Calculated properties

compound & space group & case & observed & method & result \\
\hline
rhombohedral Li$_{2}$MgMn$_{3}$O$_{8}$ & R$\bar{3}$m & - & - & PBE & lattice constant a 5.775 Å; cell parameter along the c axis 14.66 Å; D$_{calc}$ 3.894 g/cm3; average nearest-neighbor distance 1.930 Å; shortest center-to-vertex distance in the Mg coordination polyhedron 2.064 Å; largest Mg–ligand distance in the first coordination shell 2.064 Å \\
hexagonal ordered Na$_{0.5}$Li$_{0.5}$S & P6$_{3}$/mmc & - & - & PBE & lattice constant a 4.181 Å; cell parameter along the c axis 10.51 Å; D$_{calc}$ 1.963 g/cm3; average nearest-neighbor distance 2.451 Å; shortest center-to-vertex distance in the Li coordination polyhedron 2.641 Å; largest Li–ligand distance in the first coordination shell 2.641 Å \\
monoclinic ordered Ge$_{0.375}$Si$_{0.625}$ & Cm & - & - & r²SCAN & lattice constant a 14.50 Å; b 3.889 Å; cell parameter along the c axis 6.726 Å; D$_{calc}$ 3.541 g/cm3; average nearest-neighbor distance 2.375 Å; lattice parameter β (conventional cell) 117.6 deg \\
rhombohedral ordered Sn$_{0.25}$Ge$_{0.75}$ & R3m & - & - & PBE & lattice constant a 4.237 Å; cell parameter along the c axis 20.80 Å; D$_{calc}$ 5.184 g/cm3; average nearest-neighbor distance 2.548 Å \\
rhombohedral ordered In$_{0.5}$Ga$_{0.5}$N & R$\bar{3}$m & at a pressure of 4 GPa & - & PBEsol & lattice constant a 3.118 Å; cell parameter along the c axis 15.36 Å; D$_{calc}$ 8.191 g/cm3; average nearest-neighbor distance 2.175 Å; shortest center-to-vertex distance in the Ga coordination polyhedron 2.139 Å; largest Ga–ligand distance in the first coordination shell 2.139 Å \\
monoclinic AgCrO$_{2}$ (silver chromite) & C2/m & +0.75% (010) biaxial strain & unstrained AgCrO2 (delafossite type, R-3m): density = 6.63 g/cm³ & PBEsol & lattice constant a 5.020 Å; b 2.949 Å; cell parameter along the c axis 6.480 Å; D$_{calc}$ 6.849 g/cm3; average nearest-neighbor distance 2.010 Å; shortest center-to-vertex distance in the Cr coordination polyhedron 1.974 Å \\
B2 TaRu & Pm-3m & - & a = 3.187 Å (diffraction); TaRu (L1_0, P4/mmm): density = 14.83 g/cm³ & PBEsol & lattice constant a 3.141 Å; D$_{calc}$ 15.12 g/cm3; average nearest-neighbor distance 2.720 Å \\
rhombohedral MgZn$_{3}$SnO$_{6}$ & R3m & - & - & PBE & lattice constant a 3.383 Å; cell parameter along the c axis 40.99 Å; D$_{calc}$ 5.335 g/cm3; average nearest-neighbor distance 2.023 Å; shortest center-to-vertex distance in the Zn coordination polyhedron 2.009 Å; largest Zn–ligand distance in the first coordination shell 2.291 Å \\